cubic perovskite PZO, at 4 GPa by HSE06@PBE → theoretical minimum direct energy gap 3.498 eV
HfWO$_5$ (I4mm), at 9 GPa by HSE06@PBE → theoretical minimum direct energy gap 3.459 eV
KBBF (KBe$_2$BO$_3$F$_2$) (R32), -2.25% biaxial strain in the (0001) plane, other dimensions held by PBE0@PBE → theoretical minimum direct energy gap 8.589 eV [experiment: unstrained KBe2BO3F2 (R32): optical gap = 9.7 eV (7 K, lowest)]
CaMg2Bi2 (P-3m1), -4.5% uniaxial strain along [11-20] by PBE → theoretical minimum direct energy gap 0.537 eV
CsCl-type cesium auride, -1% uniaxial strain along [110] by PBE+SOC → theoretical minimum direct energy gap 1.534 eV
LiAgTa$_2$O$_6$ (R3) by PBEsol → theoretical minimum direct energy gap 2.290 eV
Hf$_2$GeSiO$_8$ (I-4), -3% biaxial strain in the (110) plane by HSE06@PBE → theoretical minimum direct energy gap 6.507 eV
RbLaF4 (R-3m), +0.8% biaxial strain in the (0001) plane by PBE0@PBE (remark: doubtful: the result may have an error that comes from the set-up or the analysis) → theoretical minimum direct energy gap 11.65 eV
Ga$_2$AlN$_3$ (I-4m2), +3% shear strain between [100] and [001] by PBE → theoretical minimum direct energy gap 2.401 eV [experiment: Ga2AlN3 (alloy, P63mc): band gap = 4.09 eV (film, photoluminescence peak)]
ordered SnS$_{0.5}$Se$_{0.5}$, freestanding sheet, on the lattice of Pb2SSe by HSE03 (remark: doubtful: the k-points may have missed a band edge, or a crossing of bands) → theoretical minimum direct energy gap 1.404 eV
InGe$_2$SbTe$_5$ (P3m1) by HSE06 → theoretical minimum direct energy gap 0.811 eV
Rb2SnF6 (P-3m1) by vdW-DF-C09 → theoretical minimum direct energy gap 5.079 eV
ordered MoSe$_{0.5}$S$_{1.5}$, freestanding sheet, -0.8% uniaxial strain along a shortest lattice vector by HSE06@PBE → theoretical minimum direct energy gap 2.267 eV
fluorite cadmium fluoride (Fm-3m), -2.4% biaxial strain in the (001) plane by PBE → theoretical minimum direct energy gap 3.471 eV [experiment: unstrained CdF2 (Fm-3m): smallest direct gap = 8.7 eV]
SnGeSi$_4$ (Imm2) by GW (G0W0 from PBEsol) → theoretical minimum direct energy gap 0.746 eV
InGaO$_3$ (R-3), +1% biaxial strain in the (0001) plane, other dimensions held by HSE06@PBE → theoretical minimum direct energy gap 3.311 eV [experiment: unstrained InGaO3 (β-Ga2O3 type, C2/m): band gap = 3.3 eV (approximate)]
Bi$_2$Sb$_4$Se$_6$Te$_3$, freestanding sheet, +1.2% biaxial strain in its plane by HSE06@PBE → theoretical minimum direct energy gap 1.419 eV
rock-salt lithium chloride, +2% uniaxial strain along [111] by HSE06 → theoretical minimum direct energy gap 7.508 eV [experiment: unstrained LiCl (Fm-3m): band gap = 9.5 eV (approximate, exciton absorption not clearly separated, optical absorption)]
Ca6PAs3 (R-3m) by LAK → theoretical minimum direct energy gap 1.372 eV
GaAlO$_3$ (R3c) by GW (G0W0 from PBEsol) → theoretical minimum direct energy gap 6.615 eV [experiment: GaAlO3 (alloy, R-3c): band gap = 6.45 eV (film, XPS energy-loss onset)]
PTO (PbTiO$_3$) (R3m) by HSE06 → theoretical minimum direct energy gap 3.405 eV
B2PSb (R3m) by GLLB-SC → theoretical minimum direct energy gap 1.754 eV
Sn3SiO8 (Immm) by HSEsol → theoretical minimum direct energy gap 2.873 eV
alpha-quartz silica by HSE06@PBE → theoretical minimum direct energy gap 8.092 eV [experiment: SiO2 (P42/mnm): optical gap = 8.75 eV (single crystal, 290 K, optical absorption threshold)]